According to DFT-PBE, iron nickel phosphide (FeNi2P2) [P-4m2, #115] (compare: mixture) has a volume in PBE of 12.00 Å³ per atom and a formation energy in PBE of -0.472 eV per atom. According to DFT-PBE, lanthanum ruthenium phosphide (LaRu2P2) [I4/mmm, #139] (compare: elements) has a volume in PBE of 17.81 Å³ per atom and a formation energy in PBE of -1.052 eV per atom. According to DFT-PBE, the Hf-Zr compound HfZr3 [Pm-3m, #221] (compare: mixture) has a volume in PBE of 23.04 Å³ per atom and a formation energy in PBE of 0.049 eV per atom. At the DFT-PBE level, molybdenum iridium silicide (Mo6IrSi) [Pm-3, #200] (compare: mixture) shows a volume in PBE of 15.18 Å³ per atom and a formation energy in PBE of -0.217 eV per atom. At the DFT-PBE level, the Pd-Be compound PdBe12 [I4/mmm, #139] (compare: mixture) shows a volume in PBE of 8.51 Å³ per atom and a formation energy in PBE of -0.064 eV per atom. According to DFT-PBE, TaNb2O3 [P4/mmm] (compare: mixture) has a volume in PBE of 12.65 Å³ per atom and a formation energy in PBE of -1.999 eV per atom. According to DFT-PBE, MgGa3Ge [P4/nmm] (compare: mixture) has a volume in PBE of 19.74 Å³ per atom and a formation energy in PBE of -0.014 eV per atom. According to DFT-PBE, the Sr-Zn-Al compound SrZn4Al [Cmmm, #65] (compare: mixture) has a volume in PBE of 19.24 Å³ per atom and a formation energy in PBE of -0.227 eV per atom. In experiments on LuAu (Pm-3m), the volume is 21.35 Å³/atom (diffraction). According to DFT-PBE, B2 LuAu [Pm-3m, #221] (compare: structure) has a volume in PBE of 22.08 Å³ per atom and a formation energy in PBE of -0.862 eV per atom. According to DFT-PBE, cobalt aluminum germanide (Co2AlGe2) [P-3m1, #164] (compare: mixture) has a volume in PBE of 13.74 Å³ per atom and a formation energy in PBE of -0.288 eV per atom.